Formula  Space group  Case  Theory  Remark  Result  observed
monoclinic Si2CO6  C2  +2% uniaxial strain along [010]  SevenNet-l3i5 (machine-learned potential)  -  average volume per atom 10.9 Å³ per atom  -
tetragonal ZnGeSn2P4  I-4  -  PBE  -  average volume per atom 24.2 Å³ per atom  -
cubic NiPtSi  F-43m  at 5 GPa  PET-OMat-S (machine-learned potential)  -  average volume per atom 14.3 Å³ per atom  -
monoclinic zirconium(IV) oxide  P21/c  at 4 GPa  PBEsol  -  lattice parameter a 5.072 Å; cell parameter along the b axis 5.216 Å; c lattice constant 5.208 Å; ρ_calc 6.013 g/cc; mean nearest-neighbor separation 2.071 Å; d_min(O–first shell) 2.041 Å  ZrO2 (baddeleyite, P21/c) at ambient pressure: density = 5.89 g/cm³ (specific gravity); ZrO2 (monoclinic (baddeleyite), P21/c): a = 5.145, b = 5.208 Å (on the paper's own axes)
monoclinic Ni3CoGe4  Pm  -  PBEsol  -  lattice parameter a 5.316 Å; cell parameter along the b axis 3.370 Å; c lattice constant 5.803 Å; ρ_calc 8.394 g/cc; mean nearest-neighbor separation 2.316 Å; lattice angle β of the conventional cell 90.07 degrees  -
monoclinic VTaO5  P21/m  -  PBEsol  -  average volume per atom 12.8 Å³ per atom  VTaO5 (Pnma): volume = 16.19 Å³/atom (diffraction)
orthorhombic Ge2ZrSiO6  Amm2  -  r2SCAN  -  calculated electronic band gap 2.98 eV  -
BaSrW2O8  I-4  -  LAK  -  average volume per atom 16.1 Å³ per atom  -
Sc2F3Br3  R3  -  PBE+D3(BJ)  -  conduction-band effective mass 2.94 m₀  -
hexagonal AgEuAs  P63/mmc  -  PBEsol  doubtful  density of states N(E) averaged over approximately EF ± 0.2 eV 0.692 states/eV per atom; spin polarisation in the vicinity of the Fermi level 92.57 %  -
tetragonal rubidium iron tetrafluoride (RbFeF4)  P4/mmm  +3% biaxial strain in the (001) plane  SCAN  -  magnetic moment per atom 0.00 μB per atom  -
monoclinic MoW3S4Se4  Pm  -  GFN1-xTB (tight binding)  -  hole effective mass (harmonic mean over directions) 0.764 m₀  -
hexagonal ReHfS2Se2  P-6m2  -  PBE+D3(BJ)  -  density of states N(E) averaged over approximately EF ± 0.2 eV 0.431 states/eV per atom  -
hexagonal Zn2CdO3  P63mc  -  optB88-vdW  without LO-TO splitting  highest Γ-point phonon frequency 573 1/cm  -
tetragonal FeSrSO2  P4/mmm  -  LDA  -  average volume per atom 13.4 Å³ per atom  -
trigonal ZrWSSe3  P3m1  -  GFN1-xTB (tight binding)  doubtful: it relaxed to a cell whose proportions differ from the given one's by over 8%  bulk modulus K 52 GPa  -
cubic ZnMg3O4  Pm-3m  +0.75% shear strain between [001] and [110]  PBEsol  -  mean nearest-neighbor separation 2.114 Å; d_min(Mg–first shell) 2.114 Å; longest center-to-vertex distance in the Mg coordination polyhedron 2.114 Å  -
InBN2  R3  -  PBE  doubtful  density of states N(E) averaged over approximately EF ± 0.4 eV 0.062 states/eV per atom  -
cubic rubidium hexachlorozirconate (Rb2ZrCl6)  Fm-3m  on the lattice of Cs2ZrCl6  HSE06@PBE  -  calculated electronic band gap 5.39 eV  -
FeNi  P4/mmm  on the lattice of FePt  PBEsol  -  mean nearest-neighbor separation 2.657 Å; mean Ni-site bond distance (CN = 12) 2.666 Å  -
Ag2ZnSiSe4  P1  -  MACE-MPA-0+D3(BJ) (machine-learned potential)  -  average volume per atom 23.2 Å³ per atom  -
gallium monoarsenide (GaAs)  -  -  PBEsol  -  average volume per atom 22.7 Å³ per atom  volume = 22.59 Å³/atom (diffraction)
orthorhombic Zn5S3SeTe  Imm2  -  LDA  -  conduction-band effective mass 0.12 m₀  -
C11b moly disilicide  -  -  PET-OMAD-S (machine-learned potential)  -  Hill-averaged shear modulus GH 158.8 GPa; Hill Young's modulus EH 377.0 GPa; energy per atom referenced to the P6222 structure -22.12 meV per atom; ν (Hill average) 0.187; speed of sound (longitudinal, polycrystalline) 8.064 km/s; transverse elastic wave velocity in the polycrystal 5.003 km/s  shear modulus = 164.8 GPa (tetragonal, sample density 5.991 g/cm3, about 96% dense), Young's modulus = 407 GPa, Poisson's ratio = 0.17 (ceramic)